First-principles data

Q: What does LAK give for CrNb₃ in Fm-3m, No. 225?
A: The electronic DOS in a window of about ±0.4 eV centered on the Fermi energy is 1.170 states/eV per atom.

Q: What does PBEsol give for P_Te (next to 2 Cd and 2 Zn) in ordered Cd₀.₆Zn₀.₄Se₀.₂Te₀.₈ in F222, No. 22 (1 of 12 replaced)?
A: The ΔE_sub is 1.24 eV.

Q: What does HSE06 give for ilmenite TiNiO₃?
A: The calculated largest eigenvalue gap in the neighborhood of the Fermi level is 3.911 eV, the calculated gap between the highest occupied and lowest unoccupied levels is 3.911 eV and the maximum site-projected spin moment is 1.713 μ_B.
In experiments on it, the ordered moment is 2.3 μB (for Ni, neutron diffraction).

Task: estimate the PBEsol result for AlVO₃ in P2₁/m, No. 11 (remark: not the ground state).
Answer: formation enthalpy -2.52 eV/atom

Q: What does optB88-vdW give for a sheet of CaSn2S5 in Pmmn (2 layers)?
A: The calculated band-gap energy is 1.29 eV.

Task: estimate the PBEsol+DMFT result for Ni₅AsTe₂ in I4/mmm, No. 139.
Answer: max. long-lived d moment (PM state) 0.093 μ_B, max. d-shell μ_inst 0.992 μ_B and QP mass enhancement 1.384

Q: What does LDA give for a (11-20) slab of Y₂C electride in R-3m, No. 166 (d_slab = 8.9 Å)?
A: The electronic DOS in a window of about ±0.2 eV centered on the Fermi energy is 0.951 states/eV per atom.

Task: estimate the vdW-DF2 result for a (001)-cut slab of Ta₃Hf₂ (roughly 9 Å in thickness, a {433} face of the cubic parent, outermost hafnium substituted with titanium).
Answer: electronic DOS in a window of about ±0.2 eV centered on the Fermi energy 1.326 states/eV per atom

Task: estimate the HSE06 result for a (100) slab of Al₂BP₃ in Imm2, No. 44 (d_slab = 5.4 Å).
Answer: CBM depth below vacuum 5.02 eV

Task: estimate the MACE-MPA-0 (machine-learned potential) result for CaCuAl in I4/mmm.
Answer: formation enthalpy -0.25 eV/atom

Task: estimate the HSE06 result for MgCd4HgS6 in Cm.
Answer: calculated largest eigenvalue gap in the neighborhood of the Fermi level 2.091 eV and calculated gap between the highest occupied and lowest unoccupied levels 2.091 eV

Q: What does PBEsol give for V_Ge⁰ in Ir₂Ti₃Ge₃ in P-62m, No. 189 (24-atom simulation cell) (remark: doubtful: the average over energy may be far from the value at the Fermi level itself, and can even change the other way)?
A: The electronic DOS in a window of about ±0.4 eV centered on the Fermi energy is 0.676 states/eV per atom.

Q: What does r2SCAN give for V_Pt⁰ in PdPtHfSc in F-43m, No. 216 (pure-element reservoirs, 32-atom supercell)?
A: The formation enthalpy is 3.28 eV.

Q: What does r²SCAN+D3(BJ) give for a (001) slab of Bi₄Hf₅ in I4/m, No. 87 (d_slab = 3.8 Å)?
A: The surface energy per unit area is 1.34 J m⁻².

Q: What does r2SCAN give for the (110) surface of Ir2InGa in P4/mmm (8.4 Å film)?
A: The workfunction is 4.84 eV.

Q: What does HSE06 give for a (110) slab of ZnRh₂Ge in P4/mmm, No. 123 (d_slab = 4.2 Å)?
A: The calculated band-gap energy is 0.00 eV.

Task: estimate the LDA+U result for ZrS₃ in P2₁/m, No. 11.
Answer: calculated largest eigenvalue gap in the neighborhood of the Fermi level 0.967 eV and calculated gap between the highest occupied and lowest unoccupied levels 0.967 eV
In the lab, ZrS3 (P21/m) shows a band gap of 2.0 eV (roughly, at an unstated temperature).

Task: estimate the PBEsol result for a (10-10) film of ScPtSn (about 8 Å thick, with Cu for the outermost Pt).
Answer: electronic DOS in a window of about ±0.2 eV centered on the Fermi energy 0.894 states/eV per atom

Task: estimate the r2SCAN result for a (010) slab of ordered CuTe₀.₅Se₁.₅ in Cc, No. 9 (d_slab = 11.4 Å).
Answer: ionization energy 4.81 eV

Q: What does PBEsol give for a (010) slab of Cu₅Pd₆Ta in Cmmm, No. 65 (d_slab = 11.8 Å)?
A: The workfunction is 4.72 eV.

Task: estimate the LDA result for V_Cu⁰ (10-fold site) in CuCaO₂ in Cmmm, No. 65 (pure-element reservoirs, 32-atom supercell) (remark: doubtful: it includes the strain energy of another functional's geometry).
Answer: formation enthalpy 0.03 eV

Q: What does HSE06 give for Ge_Na⁰ (site 1 of 2) in CdNa₂GeO₄ in I-4, No. 82 (pure-element reservoirs, 40-atom supercell) (remark: doubtful: it includes the strain energy of another functional's geometry)?
A: The formation enthalpy is 4.26 eV.

Task: estimate the PBEsol result for a (11-20) slab of Al₂CuPtTi₂ in P-6m2, No. 187 (d_slab = 4.3 Å).
Answer: calculated band-gap energy 0.00 eV

Task: estimate the r2SCAN result for a (101) slab of Ni₂Zr₂Sb in P4/mbm, No. 127 (d_slab = 9.6 Å).
Answer: average distance from each atom to its closest neighbor 2.513 angstrom, film thickness t from the outermost nuclear positions 8.540 angstrom and shortest interatomic distance d_min 2.377 angstrom

Q: What does r2SCAN give for Co₂CsSe₂ in I4/mmm, No. 139?
A: The cell parameter a is 3.899 angstrom and the lattice constant c is 15.44 angstrom.
In experiments on it, a = 3.842, c = 15.041 Å (100 K, neutron powder diffraction).

Q: What does M06 give for ZrGe₂N₄ in I-42d, No. 122?
A: The calculated band-gap energy is 4.70 eV.

Q: What does HISS give for a (100) slab of K₃OBr in P4/mbm, No. 127 (d_slab = 18.2 Å)?
A: The calculated band-gap energy is 1.98 eV.

Q: What does PBEsol give for a (10-10) slab of Ga₃RuY₃Ge₂ in P-62m, No. 189 (d_slab = 17.9 Å)?
A: The surface energy per unit area is 1.34 J m⁻².

Task: estimate the HSE06 result for a (11-20) slab of In₅NP₂Sb₂ in R3m, No. 160 (d_slab = 8.4 Å).
Answer: ionization energy 5.22 eV

Task: estimate the HSE12 result for Cr_V in VNb₃S₆ in P6₃22, No. 182 (1 of 4 replaced).
Answer: net spin magnetic moment per cell 9.008 μ_B and maximum site-projected spin moment 2.909 μ_B

Task: estimate the LDA result for the (100) surface of Cd3Zn2S3Se2 in Imm2 (8.1 Å film).
Answer: CBM depth below vacuum 4.36 eV

Q: What does HSEsol give for B_O (site 1 of 3) in gamma-Ti₃O₅ (1 of 20 replaced)?
A: The electronic DOS in a window of about ±0.4 eV centered on the Fermi energy is 0.245 states/eV per atom.